strontium aluminum molybdenum oxide Sr₃Al₂MoO₉ (space group P3̄m1), neutral O vacancy (VO) (next to 1 Al and 1 Mo), periodic cell with 45 atoms
functional: DFT-PBEsol
net spin magnetisation per cell: 2 μ_B
maximum atom-resolved spin moment: 0.374 μ_B

Sr2IrAuIn4 (space group Amm2), neutral In-on-Au antisite, 32-atom cell
functional: rev-vdW-DF2
electronic DOS in a window of about ±0.4 eV centered on the Fermi energy: 0.483 states/eV per atom

As1 In4 N1 P2 (space group Pm), Sn atom occupying an As lattice site (SnAs), substituted fraction x = 1/4
functional: GAM
remark: doubtful: it includes the strain energy of another functional's geometry
energy of substitution: 1.75 eV

silver manganese chromium sulfide Ag₂MnCr₂S₆ (space group C2/m)
functional: PBEsol+SOC
magnetic moment: 0.82 μB per atom

Cd3 S4 Se2 Zn3 (space group P4̄m2), neutral S vacancy (VS) (site 2 of 2), 24-atom supercell, referenced to the pure elements
functional: DFT (r2SCAN)
ΔEf: 3.08 eV

indium telluride In₂Te (space group C2/m), (110) surface, thickness t = 12.4 Å
functional: hybrid DFT (HSE06)
calculated electronic band gap: 0.00 eV

ScPtSn (space group P63mc)
functional: DFT (r2SCAN)
electronic DOS in a window of about ±0.2 eV centered on the Fermi energy: 0.645 states/eV per atom

B5 N4 P1 (space group I4̄m2), C atom occupying a N lattice site (CN) (site 2 of 2), with 25% carbon
functional: DFT (r2SCAN)
lattice parameter c: 20.00 Å
average distance from the dopant site to its 4 nearest neighbors: 1.625 Å
atomic volume change ΔΩ/Ω0: 2.110 %

strontium platinum boride SrPt₄B (space group P6/mmm), neutral Pt vacancy (VPt) (13-fold site), periodic cell with 36 atoms
functional: HSE12s
electronic DOS in a window of about ±0.4 eV centered on the Fermi energy: 0.325 states/eV per atom

intermetallic ScRh₄Ga₃ (space group Pmmm), neutral Rh vacancy (VRh) (next to 6 Ga, 6 Rh and 2 Sc), periodic cell with 32 atoms
functional: hybrid DFT (HSE06)
electronic DOS in a window of about ±0.4 eV centered on the Fermi energy: 0.260 states/eV per atom

intermetallic SrCa₂Ga₂ (space group P4/mbm), La atom occupying a Sr lattice site (LaSr), substituted fraction x = 1/6
functional: DFT-PBEsol
remark: doubtful
energy of substitution: 0.05 eV

intermetallic HfTaCr (space group Imma)
functional: DFT-PBEsol
volume: 16.7 A^3/atom

(110) intermetallic SrZrPt₂ surface (space group P4/mmm), thickness t = 9.6 Å
functional: r²SCAN+SOC
remark: doubtful: it includes the strain energy of another functional's geometry
specific surface energy: 0.93 J/m^2

intermetallic MgZrPdIn (space group F4̄3m)
functional: r²SCAN+rVV10
electronic DOS in a window of about ±0.4 eV centered on the Fermi energy: 0.386 states/eV per atom

Ag1 C1 N1 O1 (space group P2₁/m), S atom occupying an O lattice site (SO), substituted fraction x = 1/8
functional: HSE06+D3(BJ)
remark: doubtful: it includes the strain energy of another functional's geometry
energy of substitution: 0.68 eV

lanthanum cobalt boride LaCo₄B (space group P6/mmm), Y atom occupying a La lattice site (YLa) (18-fold site), substituted fraction x = 1/6
functional: PET-OMat-S (machine-learned potential)
energy of substitution: -0.66 eV

scheelite ScVO₄, Cu atom occupying a vanadium lattice site (Cu_V), substituted fraction x = 1/10
functional: DFT (LDA)
calculated energy of the lowest unoccupied state relative to the highest occupied state: 0.111 eV

As1 Ga6 In2 P7 (space group Cm)
functional: PBE0
calculated largest spacing between adjacent energy levels near the Fermi level: 2.481 eV
calculated energy of the lowest unoccupied state relative to the highest occupied state: 2.481 eV

(001) rocksalt InSe surface (space group Fm3̄m), thickness t = 11.6 Å
functional: DFT-PBEsol
remark: doubtful
vacuum work function: 4.27 eV
experiment: InSe (R3m): work function 4.5 eV ((001) face, XPS secondary-electron cutoff)

lutetium boride LuB₁₂ (space group Fm3̄m)
functional: hybrid DFT (HSE06)
calculated electronic band gap: 0.00 eV
experiment: band gap 0 eV (a metal, no gap)

(110) Ge2 Sn1 Te4 surface (space group C2/m), thickness t = 7.7 Å
functional: DFT-PBEsol
specific surface energy: 0.31 J/m^2

hafnium zirconium oxide HfZrO₄ (space group Pc), (010) surface, thickness t = 15.1 Å
functional: DFT-PBEsol
calculated min. direct gap: 3.544 eV

Ba8SrPt4 (space group P-1), neutral C interstitial, 26-atom cell, from the pure elements
functional: r²SCAN+D3(BJ)+SOC
remark: doubtful: it includes the strain energy of another functional's geometry
ΔEf: 1.99 eV

(110) intermetallic Ba₄MgIn surface (space group P4/mmm), thickness t = 9.0 Å
functional: DFT (r2SCAN)
average nearest-neighbor distance ⟨dNN⟩: 3.639 Å
slab thickness d between the centres of the outermost atoms: 6.111 Å
shortest interatomic contact: 3.581 Å